TiAl3-type VPt3, uniaxial strain ε = -2% along [001] | r2SCAN | density of states within about 0.2 eV of the Fermi level 0.793 states/eV per atom | mean Fermi velocity 3.764 10⁵ m/s | spin polarisation near the Fermi level 46.41 % | largest spin moment on one atom 1.284 μB | energy relative to the unstrained cell 4.873 meV/atom | uniaxial stress, positive in tension -4.983 GPa [expt.: unstrained VPt3 (phase not stated): ordered moment = 1 μB (for V, 1.7 K, atomically ordered)]
B1 In1 N2 in P-3m1 | r2SCAN (remark: doubtful: it relaxed to a cell whose proportions differ from the given one's by over 8%) | lowest optical phonon at the zone centre (negative if imaginary) -465.3 cm⁻¹
YbMnIn5 in P4/mmm | MACE-MPA-0 (machine-learned potential) | volume 24.2 Å³ per atom
C5H9F4Hg2NO2 in P1 | rVV10 (remark: doubtful: two programs disagree under rVV10) | hole mass (harmonic mean over directions) 7.833 m_e
C12H14N2O2Se4 in P2_1/c | rVV10 (remark: without LO-TO splitting) | highest zone-center phonon frequency 3031 cm⁻¹
nickelphosphide (Ni3P), +2.4% uniaxial deformation along [001], cell otherwise fixed | r2SCAN | mean distance to the nearest neighbour 2.225 Å | shortest distance from Ni to its first shell of neighbours 2.199 Å | longest distance from Ni to its first shell of neighbours 3.009 Å
Ce1 P2 Ru2 in I4/mmm | OFR2 | volume 15.8 Å³ per atom
As1 S2 Se1 Tl3 in Cm | optB88-vdW | volume 28.7 Å³ per atom
Mg2MoO5 in Cmcm, at 15 GPa | TASK | mean electron effective mass 1.27 electron masses
Au1 Mg2 Sc2 in I4/mmm | LDA | elastic constant C33 79.51 GPa | elastic constant C44 55.61 GPa | Poisson's ratio (Hill average) 0.283 | longitudinal speed of sound in a polycrystal 4.615 km/s | transverse speed of sound in a polycrystal 2.537 km/s | elastic Debye temperature 309.3 K
As2 Ca1 Cu2 Mg1 in P-3m1 | optPBE-vdW | density of states within about 0.2 eV of the Fermi level 0.059 states/eV per atom
In1 Mn1 Ti2 in P4/mmm, external pressure of 8 GPa | PBEsol+DMFT | largest lasting moment of a d shell in the paramagnet 0.092 μB | largest instantaneous moment of a d shell 1.805 μB | mass enhancement of the quasiparticles 1.202
Cu5 In1 Zn4 in P4/mmm, +1.6% uniaxial deformation along [110], cell otherwise fixed | r2SCAN | computed band gap 0.00 eV
BaPbScTiO6 in F-43m | PBEsol | formation energy -2.65 eV per atom
36H-SiC, uniaxial strain ε = +4.5% along [0001] | r2SCAN | mean electron effective mass 0.57 electron masses [expt.: unstrained SiC (phase not stated): electron mass = 0.6 m_e (mean value)]
Ba1 Ni1 O3 in P6_3mc, under biaxial strain of +0.75% in the (0001) plane | PBEsol | volume 13.2 Å³ per atom [expt.: unstrained Ba1 Ni1 O3 (P63mc): volume = 13.20 Å³/atom (diffraction)]
Hg7 Se6 Te1 in R3m | Stillinger-Weber (force field) | elastic constant C44 16.22 GPa | Poisson's ratio (Hill average) 0.342 | longitudinal speed of sound in a polycrystal 2.969 km/s | transverse speed of sound in a polycrystal 1.456 km/s | elastic Debye temperature 158.6 K
C6H14N4O6 in P21/c, +4.5% biaxial strain in the (100) plane | rVV10 (remark: doubtful) | hole mass (harmonic mean over directions) 5.432 m_e
Co1 Mn2 Ni1 in P-6m2 | LDA | density of states within about 0.2 eV of the Fermi level 1.437 states/eV per atom
Al2 Au2 Co1 Mn1 Ti2 in P-4m2 | PBEsol (remark: doubtful) | net magnetic moment 0.00 μB per atom
Bi1 Mn2 Pd12 Sb1 in I4/mmm, nonmagnetic calculation | PBEsol | density of states within about 0.4 eV of the Fermi level 1.475 states/eV per atom | energy relative to the ferromagnetic start 1826 meV per Mn atom
As1 Sb2 Te1 in C2/m | PET-MAD-S 1.6 (machine-learned potential) (remark: doubtful) | transverse speed of sound in a polycrystal 1.822 km/s | elastic Debye temperature 200.9 K
TiMoNi2Al4 in Pmm2 | rev-vdW-DF2 | formation energy -0.35 eV per atom
Hg3 Mn1 Se4 in P-43m | HSE06 (remark: doubtful: it includes the strain energy of another functional's geometry) | formation energy -0.48 eV per atom